Task: estimate the HISS result for Pt₅AgSe in P4/mmm, tetragonal.
Answer: atomic volume 16 Å3/atom

Task: estimate the DFT (PBEsol) result for AgInAl₂Te₄ in I4̄, tetragonal.
Answer: ΔE_f -0.2 eV atom⁻¹

Task: estimate the SOGGA result for Co4NiCu3 in R-3m (remark: doubtful: it includes the strain energy of another functional's geometry).
Answer: ΔE_f 0.1 eV atom⁻¹

Q: What does DFT (PBEsol) give for Li₂PbO₃ in Cmc2₁, orthorhombic (at the lattice parameters of Li₂GeO₃) (remark: without LO-TO splitting)?
A: The highest optical phonon frequency at Γ is 697 cm^-1.

Task: estimate the r2SCAN meta-GGA result for Ir7Cd in Fm-3m (on the lattice of Ir7Ga).
Answer: bulk modulus K 384 GPa

Task: estimate the DFT (PBEsol) result for CdAs₂ in I4₁22, tetragonal (+1.6% equibiaxial strain in (100)).
Answer: energy relative to the unstrained structure 2.017 meV atom⁻¹ and average of the two in-plane principal stresses (tension taken as positive) 0.857 GPa

Q: What does HSE12s give for KGaSiS₄ in C2, monoclinic?
A: The calculated band-gap energy is 4.2 eV.

Q: What does LAK give for MnFe₃PtNi in Pm, monoclinic?
A: The density of states within about 0.2 eV of the Fermi energy is 0.620 states/eV per atom, the DOS spin polarization near E_F is -60.71 % and the maximum site-projected spin moment is 3.374 μ_B.

Q: What does rev-vdW-DF2 give for HfSn₂Se₆ in R3̄, rhombohedral (-1% equibiaxial strain in (0001))?
A: The atomic volume is 26 Å3/atom.

When CdSe (P63mc) is measured, the Poisson's ratio is 0.37.
Task: estimate the rev-vdW-DF2 result for CdSe in P6₃/mmc, hexagonal (C2/m before relaxation).
Answer: single-crystal elastic constant C44 14.79 GPa, ΔE relative to the NiAs-type structure -12.12 meV atom⁻¹ and ν_VRH 0.386

Q: What does BEEF-vdW give for MnPSe₄ in C2/m, monoclinic?
A: The density of states within about 0.2 eV of the Fermi energy is 0.232 states/eV per atom, the DOS spin polarization near E_F is -13.78 % and the maximum site-projected spin moment is 2.620 μ_B.

Q: What does SevenNet-0 (machine-learned potential) give for FeCo₂Zn in Fm3̄m, cubic?
A: The atomic volume is 12 Å3/atom.

Q: What does r2SCAN+rVV10 give for Hf4ZrSe5Te5 in P3m1?
A: The a-axis lattice constant is 3.863 Å, the unit-cell edge length c is 32.61 Å, the mass per unit volume is 7.244 g cm⁻³ and the average nearest-neighbor distance is 2.758 Å.

Task: estimate the r2SCAN meta-GGA result for Ta₂Ir₅RuGe₄ in I4/mmm, tetragonal.
Answer: atomic volume 15 Å3/atom

Q: What does r2SCAN meta-GGA give for In₃TiSn₂N₂ in P3m1, trigonal?
A: The density of states within about 0.2 eV of the Fermi energy is 0.396 states/eV per atom.

Task: estimate the r2SCAN+D3(BJ) result for 1T-PdSe₂ in P3̄m1, trigonal.
Answer: bulk modulus K 63 GPa

Task: estimate the B1WC result for ScSCl in Pmmn, orthorhombic.
Answer: calculated direct band gap 3.136 eV

Task: estimate the HSE06+D3(BJ) result for C₈H₇BrO₂ in P1̄, triclinic.
Answer: conduction-band effective mass 6.25 m_e

Q: What does HSE06 hybrid DFT give for Sc₄Sb₃Se in Cmmm, orthorhombic?
A: The calculated band-gap energy is 0.0 eV.

Task: estimate the PET-MAD-S 1.6+D3(BJ) (machine-learned potential) result for GeSbSe in C2/m, monoclinic (remark: without LO-TO splitting).
Answer: highest optical phonon frequency at Γ 289 cm^-1

Q: What does GAM give for ZnB2SiO6 in R-3?
A: The conduction-band effective mass is 0.60 m_e.

As measured, ZnSe (F-43m) has a volume of 22.76 Å³/atom (diffraction).
Task: estimate the r2SCAN-L result for ZnSe in P6₃/mmc, hexagonal.
Answer: atomic volume 19 Å3/atom

Task: estimate the DFT (PBEsol) result for Hf₂InSi₂ in Immm, orthorhombic (at the lattice parameters of Hf₂AlSi₂).
Answer: calculated band-gap energy 0.0 eV

Q: What does rVV10 give for C₆H₁₂N₂Te₄ in P1̄, triclinic?
A: The ΔE_f is 0.0 eV atom⁻¹.